{"formula": "SnGeS2Se2", "sg": "Cm", "xc": "HSE06+D3", "remark": "doubtful: differences from other cells or methods may come from unequal k-meshes, smearings or other settings", "electron effective mass m* [m_e]": 0.40}
{"formula": "Ti4MnIr", "case": "(110) film, about 8 Å thick, with Pt for the outermost Ir", "xc": "v2-sregTM", "D(E) averaged from about 0.2 eV below to about 0.2 eV above EF [states/eV per atom]": 0.945}
{"formula": "ZrCoZn", "sg": "P31m", "case": "Au on the Co site (9-fold site), 1 in 9", "xc": "r²SCAN", "remark": "doubtful", "D(E) averaged from about 0.4 eV below to about 0.4 eV above EF [states/eV per atom]": 0.740}
{"formula": "Ag2NiO2", "sg": "R-3m", "case": "N on the O site, 12.5% N", "xc": "PBEsol", "remark": "doubtful", "total spin moment ms of the cell [μB]": 1.061}
{"formula": "GeSb4S7", "sg": "P-3m1", "case": "neutral interstitial Ge, 36-atom cell, from the pure elements", "xc": "HSE06", "remark": "doubtful: it includes the strain energy of another functional's geometry", "E_form [eV]": 2.00}
{"formula": "Ga3P2Sb", "sg": "Cm", "experiment": "Ga3P2Sb (alloy, F-43m): band gap 1.65 eV (film)", "xc": "GW (G0W0 from r²SCAN)", "theoretical band gap Eg [eV]": 0.94}
{"formula": "GeS2", "sg": "P42/nmc", "case": "Cr on the Ge site, 1 in 8", "xc": "r²SCAN+D3(BJ)", "substitutional energy [eV]": -0.06}
{"formula": "ZnHgSe2", "sg": "Cm", "xc": "r²SCAN", "formation energy from the elements [eV atom⁻¹]": -0.53}